formula & symmetry & case & method & remark & result & experiment \\
\hline
V2Mo3O14 & P2/c & - & r2SCAN+U, of the electrons alone, at long wavelengths & - & birefringence δ 0.549; real part of the refractive index 2.281 & - \\
DyScSb2 & R-3m & - & DFT-r2SCAN & - & ρ 6.81 g/cm3; formation energy with respect to competing phases 8 meV atom⁻¹; total density of states (TDOS) at EF 0.13 per eV per atom & - \\
TiSc3B8 & Fmmm & - & DFT-r2SCAN & - & ρ 3.86 g/cm3; formation energy with respect to competing phases 17 meV atom⁻¹; energy of cohesion 6.46 eV per atom; total density of states (TDOS) at EF 0.27 per eV per atom & - \\
ZnN2O6 & R-3 & - & HSE06+D3 & - & net magnetization 0.00 μB per atom & - \\
VNb4O5 & R-3m & gap: HSE06, wavelength: 365, period: 100, width: 30, height: 150 & r2SCAN+U, with independent particles & - & n (film, λ = 365 nm) 2.03; film k at 365 nm 2.17 & - \\
InKSb4 & C2 & temperature: 600, bands: hse06, carriers: electrons, doping: 19 & strained cells' stresses (r2SCAN+rVV10) & - & longitudinal modulus used as AMSET input 32 GPa & - \\
Zn4SbTe2I & I-42m & - & a learned potential, on a structure that the potential relaxed and DFT didn't & - & V_MLIP (MLIP-relaxed geometry, not DFT-relaxed) 29.17 Å^3/atom; MLIP formation energy (MLIP-relaxed structure, no DFT relaxation) -0.440 eV per atom; machine-learned force field energy above the hull of competing phases (MLFF-optimised geometry, not optimised by DFT) 20 meV atom⁻¹ & - \\
Bi3SbAs2 & Cm & - & DFT-r2SCAN & - & atomic volume 30.4 Å^3/atom & - \\
WAs2 & C2/m & - & DFT-r2SCAN & - & shear modulus 95 GPa; Young's modulus E 238 GPa & - \\
SrCaLuInTe4 & P2/m & - & DFT-r2SCAN & - & ρ 5.64 g/cm3; formation energy with respect to competing phases 31 meV atom⁻¹; energy of cohesion 3.97 eV per atom & - \\
Cu7Ba5K7O12 & Cm & temperature: 300 & DFT-HSE06 & - & largest principal value of the lattice thermal conductivity tensor at 300 K (HSE06, phonon BTE) 1.45 W/(m·K); isotropic average of κl at 300 K in the absence of isotopic disorder (HSE06 Boltzmann transport calculation) 1.37 W/(m·K); 4ph share of the total scattering rate of heat-carrying phonons at 300 K (HSE06 phonon BTE) 10.5 %; cutoff MFP giving half of the total lattice thermal conductivity at 300 K by the BTE with the HSE06 hybrid functional 47.3 nm; lattice thermal conductivity κa at 300 K (Boltzmann transport, HSE06 hybrid functional) 1.31 W/(m·K); HSE06-BTE κl ∥ b at 300 K 1.34 W/(m·K) & - \\
FeRhO3 & R3c & u: 5.2, double counting: following, bands: pbesol, kelvin: 600, wavelength: 633 & PBEsol+DMFT at 600 K with U = 5.2 eV and no U on the anions & - & energy gap of the paramagnetic phase in the DMFT optical-response calculation 0.7 eV; DMFT-calculated reflectivity R at λ = 633 nm 30 %; DMFT-calculated linear absorption coefficient for 633 nm light 15.6 per μm; DMFT absorption onset (α = 5 μm⁻¹) in the insulating state 1.0 eV; fraction of incident solar energy absorbed by the 200 nm insulating layer in DMFT 84 % & - \\
ZnAg2GeTe4 & I-42m & - & r2SCAN+rVV10 & without scattering by electrons & κL along a at 300 K (BTE, r2SCAN) 1.55 W/(m·K); r2SCAN lattice thermal conductivity κL in the b direction at 300 K from the phonon Boltzmann equation 1.55 W/(m·K); κL along c at 300 K (r2SCAN-BTE) 1.04 W/(m·K); κL (avg., isotopically pure, 300 K, r2SCAN-BTE) 1.39 W/(m·K); lattice thermal conductivity along the most conductive direction at 300 K (BTE, r2SCAN) 1.55 W/(m·K) & - \\
NaPrCd2S4 & P-3m1 & - & DFT-r2SCAN & - & ρ 4.25 g/cm3; formation energy with respect to competing phases 45 meV atom⁻¹ & - \\
Mn5Zn6Ge3N14 & P1 & - & DFT-r2SCAN & the magnetic order is undecided & net magnetization 0.00 μB per atom & - \\
Tc3Mo3InSe8 & R3 & - & DFT-r2SCAN & - & ion-clamped dielectric constant (r²SCAN) 17.32 & - \\
CdAl3As3Se & R3m & - & an optimally tuned hybrid (PBE-based, with a spin-orbit correction) & - & excess of the minimum direct energy gap over Eg as predicted by the optimally tuned hybrid 0.00 eV & - \\
cubic TaKO3 & - & temperature: 300, grain: 20 & DFT-PBEsol & - & PBEsol phonon thermal conductivity in the c direction at 300 K from the Boltzmann transport equation 11.66 W/(m·K) & thermal conductivity = 13.1 W/(m K) (300 K) \\
GaIn6 & P21/c & - & DFT-r2SCAN & - & atomic volume 25.8 Å^3/atom & - \\
ScGeSbTe4 & Pnma & temperature: 900, bands: hse06, carriers: holes, doping: 19 & strained cells' stresses (r2SCAN) & - & longitudinal modulus used as AMSET input 35 GPa & - \\
FeMn2N3 & I4/mmm & - & DFT-r2SCAN & - & atomic volume 9.2 Å^3/atom & - \\
full-Heusler MnCo2Si & - & - & DFT-r2SCAN & - & shear modulus 129 GPa; Young's modulus E 328 GPa & - \\
AlGaSe3 & Cc & - & at 0 K, r2SCAN+rVV10 & - & maximum clamped Pockels coefficient r^S 7.77 pm/V; maximum n³r (clamped) 127.0 pm/V; clamped (n³r/ε)_max with ε along the field 12.24 pm/V & - \\
Pd2S3 & Pmmn & - & DFT-HSE06 & - & theoretical min. direct gap 1.22 eV & - \\